According to r2SCAN, V2Si2O7 [Fd-3m] has a lowest optical phonon at the zone centre (negative if imaginary) of -25.27 cm⁻¹.

At the PBEsol level, Au4CdHgBr8 [Amm2] (on the lattice of Ag4CdHgBr8) shows a median energy of the optical transitions of 5.335 eV.

At the PBEsol level, L10 VIr [P4/mmm] shows an elastic constant C13 of 235.1 GPa, an elastic constant C33 of 441.6 GPa, an elastic constant C44 of 165.8 GPa, a Poisson's ratio (Hill average) of 0.307, a longitudinal speed of sound in a polycrystal of 5.664 km/s and a transverse speed of sound in a polycrystal of 2.991 km/s.

According to HSE06, CsRb3Pd2H8 [P-4] (under an applied pressure of 2 GPa) has an electron effective mass of 0.98 m_e.

At the LDA level, NbSn3Se8 [P3m1] (remark: doubtful: the average over energy may be far from the value at the Fermi level itself, and can even change the other way) shows a density of states within about 0.4 eV of the Fermi level of 0.258 states/eV per atom.

At the HLE17 level, fergusonite LuNbO4 [C2/c] shows a calculated band gap of 3.93 eV.

According to MS1, FeCoNi [Pnma] (remark: doubtful: it includes the strain energy of another functional's geometry) has a formation energy of 0.00 eV/atom.

At the r2SCAN+D3(BJ)-ATM+SOC level, Ne [Fm-3m] shows a calculated band gap of 13.20 eV. Measurements on Ne (Fm-3m) find a band gap of 21.58 eV (at an unstated temperature, by optical transmission, on a film).

According to MACE-MPA-0 (machine-learned potential), Zn2La3YO8 [Amm2] (remark: without LO-TO splitting) has a highest zone-center phonon of 698 cm-1.

According to MACE-MPA-0 (machine-learned potential), Mn3Co4Ga [P4/mmm] has a formation energy of -0.15 eV/atom.

At the MACE-MPA-0 (machine-learned potential) level, Ti2ZrCo3 [P4/mmm] shows a volume of 14.1 Å³/atom.

At the r2SCAN level, Ag4Sb [C2/m] shows a density of states within about 0.2 eV of the Fermi level of 0.283 states/eV per atom, a shear modulus (Hill average) of 19.03 GPa, a Young's modulus (Hill average) of 53.22 GPa, a Poisson's ratio (Hill average) of 0.398, a longitudinal speed of sound in a polycrystal of 3.411 km/s and a transverse speed of sound in a polycrystal of 1.403 km/s.